DFT results

Compound; Space group; Case; measured; Theory; Volume [Å³ per atom]
AgPbAs; P4₂/mmc, No. 131; at a pressure of 1.5 GPa; -; AM05; 26.7
Ta₅W₃; Im3̄m, No. 229; -; -; DFT-PBE; 17.3
Rb₂HfClI₅; I4mm, No. 107; at a pressure of 2 GPa; -; DFT-PBE; 38.0
cubic GeTe; Fm-3m; -; volume 27.27 Å³/atom (diffraction); DFT-PBEsol; 25.8
SnSi₄CGe₄; Cm, No. 8; biaxial ε_∥ = -0.8%, (001) plane; -; DFT-PBEsol; 19.4
NaLiTa2O6; Cmmm; -; -; TPSS; 11.8
ordered Mg₀.₅Zn₀.₅O; C2/m, No. 12; at a pressure of 7.5 GPa; -; rigid-ion Morse (force field); 8.9
LiZr₂NiIn; Cmmm, No. 65; -; -; PET-OMat-S (machine-learned potential); 18.6
NaMnBi; P4/nmm; -; -; DFT-PBE; 25.7
Au₃Ge; Fm3̄m, No. 225; at a pressure of 15 GPa; -; DFT (r2SCAN); 16.3
ordered Cs₀.₅Rb₀.₅I₄; Pc, No. 7; biaxial ε_∥ = -2%, (001) plane; -; PET-MAD-S 1.6 (machine-learned potential); 46.1
TiAl₁₂; Im3̄, No. 204; -; -; SevenNet-0 (machine-learned potential); 16.7
Zr₂CN; Fd3̄m, No. 227; -; -; PET-OMAD-S (machine-learned potential); 12.2
TiTa; Cmmm; +2.4% uniaxial strain along [100]; -; DFT-PBE; 17.7
Pd₃Ni₅Si₈; Pm, No. 6; biaxial ε_∥ = -1.5%, (010) plane; -; DFT-PBE; 13.2
ordered CdS₀.₅Se₀.₅; Pmn2₁, No. 31; -; -; SevenNet-0 (machine-learned potential); 28.0